First-principles data

## calcite-type indium(III) borate, -3% biaxial strain in the (10-10) plane
r2SCAN results
calculated band gap: 3.78 eV
expt.: unstrained InBO3 (calcite type, R-3c): band gap 5.3 eV (powder)

## ordered Sn0.25Si0.75 in Pm
HSE06 results
calculated band gap: 0.68 eV

## spinel CdLu2S4, -1.6% biaxial strain in the (001) plane
vdW-DF-C09 results
calculated band gap: 0.86 eV
expt.: unstrained CdLu2S4 (Fd-3m): band gap 2.5 eV (powder, 300 K, optical)

## GeO6Si2 in C222, -1% uniaxial strain along [001]
PBE results
calculated band gap: 4.32 eV

## H3MgTl in Pm-3m, +2% biaxial strain in the (110) plane
PBE results
calculated band gap: 0.91 eV

## C2CdSe2 in Pc
revTPSS results
calculated band gap: 0.00 eV

## ordered InP0.5As0.5 in P3m1
WC+SOC results
calculated band gap: 0.00 eV

## CNbSiSn in Cm, on the lattice of GeSiCSn
r2SCAN results
calculated band gap: 0.00 eV

## BrFNa2 in Pmmn, -2.4% biaxial strain in the (100) plane
PBEsol results
calculated band gap: 3.39 eV

## Al8Mn4Zr in I4/mmm, at 6 GPa
PBEsol results
calculated band gap: 0.00 eV

## sodium lutetium sulfide in R-3m
PBE+D3(BJ) results
calculated band gap: 2.27 eV

## B2 AgMg in Pm-3m
SCAN results
calculated band gap: 0.00 eV
expt.: band gap 0 eV (metallic, no gap)